Computed values

We ran PET-OMat-S+D3(BJ) (machine-learned potential) on magnesium lead nitride (MgPbN2) (space group No. 166) and found that its bulk modulus K is 139 GPa. Experiment gives Ag (Fm-3m) a plasma energy of 9.01 eV (Drude fit by eye to infrared optical constants), a plasma energy of 9.1 eV (Drude, interband term separate) and a plasma energy of 9 eV (approximate, Drude plasma energy). We ran GGA-PBEsol on hcp Ag and found that its D(E) averaged from about 0.2 eV below to about 0.2 eV above E_F is 0.280 states/eV per atom, its unscreened plasma energy averaged over polarisation directions is 9.084 eV, its bare in-plane plasma frequency ω_p,ab is 9.095 eV, its ω_p ∥ c is 9.061 eV, its directionally averaged resistivity–mean free path product is 8.189 10⁻¹⁶ Ω m² and its ρλ figure of merit for basal-plane transport is 7.943 10⁻¹⁶ Ω m². We ran r2SCAN meta-GGA on Li4SbFe3O8 (space group No. 12) and found that its largest local spin magnetic moment μ_spin is 3.910 μ_B. When Pb4STe3 (space group Pm) is calculated with GGA-PBEsol, the average volume per atom is 31.6 Å^3/atom. We ran GGA-PBE on CdHgAsCl (space group No. 156) (under 1.5 GPa pressure) and found that its average volume per atom is 30.2 Å^3/atom. When copper indium antimonide (Cu4In7Sb) (space group No. 160) is calculated with SevenNet-0 (machine-learned potential) (remark: without LO-TO splitting), the maximum zone-center phonon frequency (no LO-TO splitting) is 137 cm^-1. When Rb4SrSe2F2 (space group No. 123) is calculated with PET-MAD-S 1.6+D3(BJ) (machine-learned potential), the softest optical mode frequency at q = 0 (negative if unstable) is -47.37 cm^-1. When a nanosheet of platinum cadmium selenide (Pt3CdSe4) (at the lattice parameters of Pt3GeSe4) is calculated with optB88-vdW (remark: doubtful), the electron affinity is 5.18 eV.